First-principles data

Formula & Symmetry & System & Functional & Calculated energy gap [eV] & experiment \\
\hline
Cu2CoAl & P3m1 & at the lattice parameters of Ir2CoAl & DFT-PBEsol & 0.00 & - \\
ordered Cd0.5Zn0.5S0.5Se0.5 & P3m1 & - & GW (G0W0 from PBE) & 1.27 & Cd0.5Zn0.5S0.5Se0.5 (wurtzite, P63mc): band gap 2.43 eV (film, 300 K, optical transmission) \\
monoclinic YNbO4 & - & +1.5% axial strain in the [001] direction & DFT-PBEsol & 3.59 & unstrained YNbO4 (monoclinic fergusonite, C2/c): band gap 4.55 eV (powder, UV-vis diffuse reflectance) \\
AgNa4Cl5 & Immm & - & PBE0@PBE & 5.03 & - \\
SnSiO4 & C2221 & - & HSE06@PBE & 4.86 & - \\
MgZn5O6 & P3m1 & - & HSE06@PBE & 2.69 & - \\
Ta2O5 & Pmm2 & +2% biaxial strain parallel to (001), zero out-of-plane strain & DFT-PBEsol & 1.68 & unstrained Ta2O5 (Amm2): band gap 4.0 eV (powder, diffuse reflectance) \\
Na5LiS6 & Amm2 & +0.8% biaxial strain in the (010) plane & HSE06@PBE & 1.68 & - \\
Sn2Si2CGe3 & R3m & at 2 GPa & DFT-r2SCAN & 0.00 & - \\
ordered Hf0.25Zr0.75O2 & Pmm2 & shear strain of +6.75% between the [100] and [010] directions & RPBE & 3.93 & - \\
CaMnO2 & C2/m & - & DFT-PBE & 1.29 & - \\
Ni2Cu3Al5 & P4/mmm & shear strain of +3% between the [001] and [100] directions & DFT-PBEsol & 0.00 & - \\